First-principles data

C10H20MgO12 (P-1, triclinic) (at a pressure of 0.5 GPa) was studied in HLE17 (remark: doubtful), where its hole effective mass m_h* harmonically averaged over directions equals 5.755 m₀.
K2S5 (C2/m, monoclinic) was studied in MACE-MPA-0 (machine-learned potential), where its modulus of rigidity (Hill average) equals 8.56 GPa, its VRH-averaged elastic modulus E equals 22.00 GPa, its Hill-averaged Poisson ratio equals 0.285, its longitudinal sound velocity v_l (polycrystalline) equals 3.662 km/s, its transverse sound velocity v_t of the polycrystalline aggregate equals 2.007 km/s and its θ_D^el equals 223.1 K.
Measurements on WS2 (single layer, P63/mmc) find a hole mass of 0.4 m_e (monolayer, film, 110 K, ARPES). WS2 (P-6m2, hexagonal) (at a pressure of 3 GPa) was studied in GFN1-xTB (tight binding) (remark: doubtful: it relaxed to a cell whose proportions differ from the given one's by over 8%), where its hole effective mass m_h* harmonically averaged over directions equals 0.866 m₀.
Within HISS, C7H4Cl2O (P21) is found to have a calculated direct band gap of 4.229 eV.
Within hybrid DFT (HSE06), CrMoN2 (Cm, monoclinic) is found to have a total magnetic moment per atom of 0.00 μB/atom.
Within DFT (r2SCAN), Sr4In3AuN4 (I4mm, tetragonal) (-1.5% equibiaxial strain in (001)) is found to have an a of 5.293 angstrom, a cell parameter along the c axis of 16.88 angstrom, a density ρ of 6.656 g/cm³, a mean nearest-neighbour (NN) spacing of 2.258 angstrom, a minimum distance from Au to its nearest neighbors of 2.115 angstrom and a longest center-to-vertex distance in the Au coordination polyhedron of 2.115 angstrom.
In experiments on RhGa (Pm-3m), the formation enthalpy is -146.4 kJ/mol (powder, high-temperature direct synthesis calorimetry). Within optPBE-vdW, RhGa (P2_13, cubic) is found to have a ΔH_f of -0.57 eV per atom.
ordered In0.8Ga0.2As (I-4, tetragonal) was studied in LAK (remark: doubtful: it includes the strain energy of another functional's geometry), where its ΔH_f equals -0.44 eV per atom.
PbBiAsSe5 (P-1, triclinic) was studied in hybrid DFT (HSE06), where its θ_D^el equals 146.8 K.
Within rSCAN, KAg2PSe4 (I222, orthorhombic) (remark: doubtful) is found to have an electron band mass of 0.24 m₀.
Within DFT (r2SCAN), HfNb4N5 (C2/m, monoclinic) is found to have a ΔH_f of -1.36 eV per atom.
Within DFT-PBEsol, RbVBr6 (F-43m, cubic) (+1.5% [001] uniaxial strain) is found to have an average volume per atom of 33.0 A^3/atom.
NaCdF3 (R3c, rhombohedral) (+2% [11-20] uniaxial strain) was studied in HSE06+BSE, where its E_B of the lowest-lying direct exciton equals 1.224 eV, its reflectivity at 589 nm equals 4.803 % and its refractive index at a wavelength of 589 nm equals 1.561.
PbSnMgSe3 (Imm2, orthorhombic) was studied in DFT (r2SCAN), where its density ρ equals 6.240 g/cm³, its mean nearest-neighbour (NN) spacing equals 2.834 angstrom, its a equals 4.120 angstrom, its b equals 5.987 angstrom, its cell parameter along the c axis equals 12.67 angstrom and its average distance from the Mg site to its 6 nearest neighbors equals 2.840 angstrom.
Within hybrid DFT (HSE06), Sr4TiCoO8 (Cmmm, orthorhombic) is found to have a largest single-site spin moment (m_max) of 1.034 Bohr magnetons.
MoSi2 (Cmcm, orthorhombic) (constrained to the TiSi2 lattice) was studied in OFR2, where its density of electronic states g(E) within roughly 0.2 eV on either side of the Fermi level equals 0.668 states/eV per atom.
Within PBEsol+U+SOC, C4H12CuN2O4 (P2_1/c, monoclinic) (at a pressure of 0.5 GPa) (remark: doubtful) is found to have an electron band mass of 4.92 m₀.
YCoC (P4_2/mmc, tetragonal) was studied in hybrid DFT (HSE06), where its total magnetic moment per atom equals 0.64 μB/atom.
ordered Zr0.5Ti0.5O2 (P2/c, monoclinic) was studied in DFT (r2SCAN), where its electron band mass equals 2.06 m₀.
SrAu4Bi4 (I4/m) was studied in DFT-PBEsol (remark: without LO-TO splitting), where its highest-frequency Γ mode without LO–TO splitting equals 147 cm⁻¹.
In experiments on LiBr (Fm-3m) at ambient pressure, the optical gap is 7.2 eV (lowest absorption peak). wurtzite LiBr (at a pressure of 4.5 GPa) was studied in HSE06@PBE, where its calculated direct band gap equals 6.476 eV.
Ga2SiSe (Aem2) was studied in r2SCAN-L, where its hole effective mass m_h* harmonically averaged over directions equals 0.321 m₀ and its energy relative to the ordered I-42d structure equals 23.60 meV atom⁻¹.
Within DFT (r2SCAN), Pb3Cd3S2Se4 (P-3m1, trigonal) is found to have an average volume per atom of 25.2 A^3/atom.
InGaSb2 (P3m1) was studied in DFT-PBEsol, where its bulk modulus equals 46 GPa.